DFT results

With PET-OMAD-S (machine-learned potential), we obtain for monoclinic W₅Ta₂ (C2/m) an arithmetic mean of the Voigt and Reuss shear moduli of 96.50 GPa, an E_VRH of 257.4 GPa, a Hill-averaged Poisson ratio of 0.334, a polycrystalline longitudinal sound velocity of 4.541 km s⁻¹, a vt (polycrystal) of 2.267 km s⁻¹ and a Debye temperature from elastic wave velocities of 299.4 K. With MACE-MPA-0 (machine-learned potential), we obtain for trigonal MoTaN₂ (P3̄m1) an arithmetic mean of the Voigt and Reuss shear moduli of 160.9 GPa, an E_VRH of 422.6 GPa, a C11 of 587.2 GPa, a C12 of 272.1 GPa, a C13 of 244.7 GPa and a C33 of 710.9 GPa. Calculations on tetragonal SnCdSb₂ (I4̄2d) with MACE-MPA-0 (machine-learned potential) yield an arithmetic mean of the Voigt and Reuss shear moduli of 11.58 GPa, an E_VRH of 31.68 GPa, a C11 of 50.30 GPa, a C12 of 35.76 GPa, a C13 of 34.91 GPa and a C33 of 47.68 GPa. With PET-OMat-S (machine-learned potential), we obtain for rhombohedral SnCo₇FeTa₃ (R3m) an arithmetic mean of the Voigt and Reuss shear moduli of 80.01 GPa, an E_VRH of 210.1 GPa, a C11 of 301.5 GPa, a C12 of 112.0 GPa, a C13 of 132.6 GPa and a C33 of 331.2 GPa. In experiments on Ge3N4 (Fd-3m), the shear modulus is 188 GPa (laser ultrasonics). Calculations on γ-Ge3N4 (Fd-3m) with r²SCAN yield an arithmetic mean of the Voigt and Reuss shear moduli of 180.1 GPa, an E_VRH of 435.2 GPa, a C11 of 404.6 GPa, a C12 of 171.2 GPa, a C44 of 240.8 GPa and a Hill-averaged Poisson ratio of 0.209. With PET-OMAD-S+D3(BJ) (machine-learned potential), we obtain for orthorhombic Sr₃AsSb (Pmmn) an arithmetic mean of the Voigt and Reuss shear moduli of 22.95 GPa, an E_VRH of 57.27 GPa, a Hill-averaged Poisson ratio of 0.248, a polycrystalline longitudinal sound velocity of 3.829 km s⁻¹, a vt (polycrystal) of 2.217 km s⁻¹ and a Debye temperature from elastic wave velocities of 229.1 K. With PET-MAD-S 1.6+D3(BJ) (machine-learned potential), we obtain for ZrPtSe4 (C2/m) an arithmetic mean of the Voigt and Reuss shear moduli of 14.18 GPa, an E_VRH of 37.07 GPa and a Hill-averaged Poisson ratio of 0.307. Calculations on tetragonal InIr₂Ca₂ (P4/mbm) with PET-OMAD-S (machine-learned potential) yield an arithmetic mean of the Voigt and Reuss shear moduli of 32.74 GPa, an E_VRH of 87.62 GPa, a C11 of 148.4 GPa, a C12 of 99.71 GPa, a C13 of 52.51 GPa and a C33 of 123.7 GPa. Calculations on hexagonal BaKSb (P6₃/mmc) with PET-OMAD-S (machine-learned potential) yield an arithmetic mean of the Voigt and Reuss shear moduli of 15.45 GPa, an E_VRH of 38.00 GPa, a C11 of 43.33 GPa, a C12 of 23.67 GPa, a C13 of 7.73 GPa and a C33 of 46.91 GPa. With PET-MAD-S 1.6 (machine-learned potential), we obtain for tetragonal Zn₂Cu₄Y (I4/mmm) an arithmetic mean of the Voigt and Reuss shear moduli of 40.52 GPa, an E_VRH of 107.1 GPa, a C11 of 160.0 GPa, a C12 of 92.68 GPa, a C13 of 53.50 GPa and a C33 of 183.3 GPa. With MACE-MPA-0 (machine-learned potential), we obtain for tetragonal Pd₂La₂Te (P4/mbm) an arithmetic mean of the Voigt and Reuss shear moduli of 16.07 GPa, an E_VRH of 44.08 GPa, a C11 of 75.98 GPa, a C12 of 50.53 GPa, a C13 of 40.64 GPa and a C33 of 100.2 GPa. With MACE-MPA-0 (machine-learned potential), we obtain for orthorhombic Pt₄NiSc (Cmmm) an arithmetic mean of the Voigt and Reuss shear moduli of 56.67 GPa, an E_VRH of 154.0 GPa, a maximum zone-centre vibrational frequency of the computational cell of 269.5 cm^-1, a Hill-averaged Poisson ratio of 0.359, a polycrystalline longitudinal sound velocity of 4.203 km s⁻¹ and a vt (polycrystal) of 1.974 km s⁻¹. Calculations on ScZrS (P4/nmm) with MACE-MPA-0 (machine-learned potential) yield an arithmetic mean of the Voigt and Reuss shear moduli of 38.58 GPa, an E_VRH of 100.6 GPa, a C11 of 126.2 GPa, a C12 of 80.27 GPa, a C13 of 58.06 GPa and a C33 of 126.5 GPa. With PET-OMat-S (machine-learned potential), we obtain for TaNbAs2Se2 (C2/c) an arithmetic mean of the Voigt and Reuss shear moduli of 56.90 GPa, an E_VRH of 145.1 GPa, a maximum zone-centre vibrational frequency of the computational cell of 286.4 cm^-1, a Hill-averaged Poisson ratio of 0.275, a polycrystalline longitudinal sound velocity of 4.659 km s⁻¹ and a vt (polycrystal) of 2.597 km s⁻¹. Calculations on monoclinic SnZnPSb (Cc) with PBEsol yield an arithmetic mean of the Voigt and Reuss shear moduli of 31.22 GPa, an E_VRH of 79.41 GPa, a Hill-averaged Poisson ratio of 0.272, a polycrystalline longitudinal sound velocity of 4.327 km s⁻¹, a vt (polycrystal) of 2.422 km s⁻¹ and a Debye temperature from elastic wave velocities of 270.0 K. With PET-OMAD-S (machine-learned potential), we obtain for trigonal Ge₃Si₂C (P3m1) an arithmetic mean of the Voigt and Reuss shear moduli of 50.84 GPa, an E_VRH of 128.5 GPa, a C11 of 152.3 GPa, a C12 of 51.56 GPa, a C13 of 53.71 GPa and a C33 of 201.2 GPa. Calculations on tetragonal NiCs₂Cl₅ (I4mm) with PET-OMat-S (machine-learned potential) yield an arithmetic mean of the Voigt and Reuss shear moduli of 4.73 GPa, an E_VRH of 12.17 GPa, a C11 of 14.37 GPa, a C12 of 5.87 GPa, a C13 of 7.64 GPa and a C33 of 15.32 GPa. Measurements on Y2Si2O7 (C2/m) find a shear modulus of 65 GPa, a Young's modulus of 188 GPa (beta (type C), ceramic, 300 K, nanoindentation) and a Poisson's ratio of 0.32. With r²SCAN, we obtain for thortveitite-type yttrium pyrosilicate an arithmetic mean of the Voigt and Reuss shear moduli of 62.61 GPa, an E_VRH of 164.7 GPa, a Hill-averaged Poisson ratio of 0.316, a polycrystalline longitudinal sound velocity of 7.617 km s⁻¹, a vt (polycrystal) of 3.954 km s⁻¹ and a Debye temperature from elastic wave velocities of 559.7 K. With SevenNet-l3i5+D3(BJ) (machine-learned potential), we obtain for orthorhombic AlInBP₃ (Imm2) (remark: doubtful: it relaxed to a cell whose proportions differ from the given one's by over 8%) an arithmetic mean of the Voigt and Reuss shear moduli of 29.76 GPa, an E_VRH of 80.43 GPa, a Hill-averaged Poisson ratio of 0.351, an empirical-model Hv of 4.493 GPa, a polycrystalline longitudinal sound velocity of 5.747 km s⁻¹ and a vt (polycrystal) of 2.750 km s⁻¹. Calculations on monoclinic Pt₂Co₂Pd₄Fe (C2/m) with MACE-MPA-0 (machine-learned potential) yield an arithmetic mean of the Voigt and Reuss shear moduli of 74.79 GPa, an E_VRH of 198.3 GPa, a maximum zone-centre vibrational frequency of the computational cell of 210.7 cm^-1, a formation energy referenced to the C2/m phases of FePd₄Pt₄ and FePd₄Co₄ of 1.189 meV/atom, a Hill-averaged Poisson ratio of 0.326 and a polycrystalline longitudinal sound velocity of 4.769 km s⁻¹. With SevenNet-l3i5 (machine-learned potential), we obtain for orthorhombic CoMn₅ (Cmmm) an arithmetic mean of the Voigt and Reuss shear moduli of 119.9 GPa, an E_VRH of 318.3 GPa, a Hill-averaged Poisson ratio of 0.328, a polycrystalline longitudinal sound velocity of 7.363 km s⁻¹, a vt (polycrystal) of 3.727 km s⁻¹ and a Debye temperature from elastic wave velocities of 564.5 K. Calculations on triclinic Al₄CaSr₃O₁₀ (P1) with rigid-ion Morse (force field) yield an arithmetic mean of the Voigt and Reuss shear moduli of 43.14 GPa, an E_VRH of 114.8 GPa, a maximum zone-centre vibrational frequency of the computational cell of 815.4 cm^-1, a Hill-averaged Poisson ratio of 0.331, a polycrystalline longitudinal sound velocity of 6.316 km s⁻¹ and a vt (polycrystal) of 3.175 km s⁻¹. With PET-OMAD-S (machine-learned potential), we obtain for orthorhombic MoNb₃ZrHfN₆ (Amm2) an arithmetic mean of the Voigt and Reuss shear moduli of 146.7 GPa, an E_VRH of 374.3 GPa, a maximum zone-centre vibrational frequency of the computational cell of 640.8 cm^-1, a formation energy referenced to the Amm2 phases of Hf₂Nb₃MoN₆ and Zr₂Nb₃MoN₆ of 1.642 meV/atom, a Hill-averaged Poisson ratio of 0.275 and a polycrystalline longitudinal sound velocity of 7.081 km s⁻¹. Calculations on trigonal BiCdKCl₆ (P312) with PBEsol yield an arithmetic mean of the Voigt and Reuss shear moduli of 5.63 GPa, an E_VRH of 14.93 GPa, a C11 of 30.81 GPa, a C12 of 17.66 GPa and a C13 of 10.09 GPa.